Simulation summary

According to AM05, FrRbAg2Te2 in P-3m1 has a hole eff. mass (directional harmonic avg.) of 0.112 m_e, a Hill shear modulus of 14.01 GPa, a Hill Young's modulus EH of 35.23 GPa, a C11 of 62.25 GPa and a C12 of 26.87 GPa.

According to HSE06 hybrid DFT, tin dioxide in P3221 has a calculated electronic band gap of 3.34 eV. Experiment gives SnO2 (P42/mnm) a band gap of 3.7 eV (n-type).

At the r2SCAN meta-GGA level, Mg2HgZnS4 in P3m1 (pressurized to 4 GPa) shows a lattice parameter along the a axis of 3.914 angstrom, a lattice parameter c of 12.92 angstrom, a mass density of 4.292 g/cm^3, a mean nearest-neighbour distance of 2.378 angstrom, a minimum distance from Hg to its nearest neighbors of 2.487 angstrom and a maximum first-shell bond length around mercury of 2.501 angstrom.

According to MACE-MPA-0 (machine-learned potential), XA-type Mn2FeAl (remark: without LO-TO splitting) has an ω_max(Γ) of 304 cm-1.

According to DFT (PBEsol), MnGaAl2 in I4/mmm has a magnetic moment of 0.45 Bohr magnetons per atom.

According to DFT (PBEsol), Al4PAs2Sb in R3m has a hole eff. mass (directional harmonic avg.) of 0.264 m_e, a Hill shear modulus of 37.28 GPa, a Hill Young's modulus EH of 94.75 GPa, a C11 of 125.1 GPa and a C12 of 43.25 GPa.

According to HSE06 hybrid DFT, B2NP in P-4m2 (uniaxially strained by +2% along [001], zero transverse strain) has a calculated electronic band gap of 1.53 eV.

According to r2SCAN meta-GGA, WO3 in Pbcm has a ΔEf of -2.31 eV/atom. As measured, WO3 (P21/c) has a formation enthalpy of -842.9 kJ/mol.